DFT results

CdB₂SiO₆ (R3̄) by DFT-r2SCAN -> volume per atom 9.1 Å³ per atom
Ca₃P₂ (P3̄m1) by PET-MAD-S 1.6 (machine-learned potential) -> volume per atom 26.5 Å³ per atom
Na₂MoBr₆ (R3̄), [112̄0] axis strained uniaxially by -1.5% by rVV10 -> lowest optical-branch frequency at the BZ center (negative for an imaginary mode) 31.44 cm^-1
NiSn (P63/mmc) by DFT (LDA) -> N(E) within ~0.4 eV of E_F 0.518 states/eV per atom
Cs₂PdH₄ (I4/mmm) by HSE12s -> computed direct gap E_g,dir 3.867 eV
MgAg₂GeSSe₃ (Cm) by MACE-MPA-0 (machine-learned potential) -> G_H 12.13 GPa, Young's modulus E in the Hill approximation 33.37 GPa, polycrystalline Poisson's ratio ν (Hill average) 0.376, longitudinal sound velocity v_l (polycrystalline) 3.614 km s⁻¹, transverse wave speed c_T in a polycrystalline solid 1.611 km s⁻¹, Debye temperature from elastic constants 183.1 K
Ga2Te5 (I4/m), -2.4% biaxial strain in the (001) plane by DFT-r2SCAN -> volume per atom 31.4 Å³ per atom
In2SiSTe2 (P3m1) by SevenNet-0 (machine-learned potential) -> formation energy from the elements -0.15 eV atom⁻¹
In₄Al₃P₄Bi₃ (R3m) by PET-MAD-S 1.6 (machine-learned potential) -> G_H 25.30 GPa, Young's modulus E in the Hill approximation 65.64 GPa, elastic tensor component C11 90.49 GPa, elastic tensor component C12 35.97 GPa, elastic tensor component C13 31.60 GPa, elastic tensor component C33 106.4 GPa
NiPd₂Cu₃P₆ (R3̄) by PET-OMat-S (machine-learned potential) -> transverse wave speed c_T in a polycrystalline solid 2.076 km s⁻¹, Debye temperature from elastic constants 286.0 K
K₂TlTaSe₄ (I4̄2m) by TASK -> computed electronic band gap 3.12 eV
NbIr₃ (Pm3̄m), [110] axis strained uniaxially by +2% by rev-vdW-DF2 -> volume per atom 15.2 Å³ per atom; vs measured: unstrained NbIr3 (Pm-3m): volume = 14.75 Å³/atom (diffraction)
half-Heusler NbFeBi by PET-OMat-S+D3(BJ) (machine-learned potential) (remark: without LO-TO splitting) -> highest optical phonon frequency at Γ 258 cm^-1
L10 PtPd, with the lattice vectors of MnPd by DFT-r2SCAN -> N(E) within ~0.4 eV of E_F 1.136 states/eV per atom, maximum zone-centre phonon frequency ω_max of the modelled cell 194.1 cm^-1
Sc3ZrCu2 (P4/mmm) by DFT-r2SCAN -> volume per atom 19.2 Å³ per atom
Li₂CdZnAs₂ (R3m), with the lattice vectors of Li₂CdZnP₂ by rSCAN -> computed direct gap E_g,dir 1.042 eV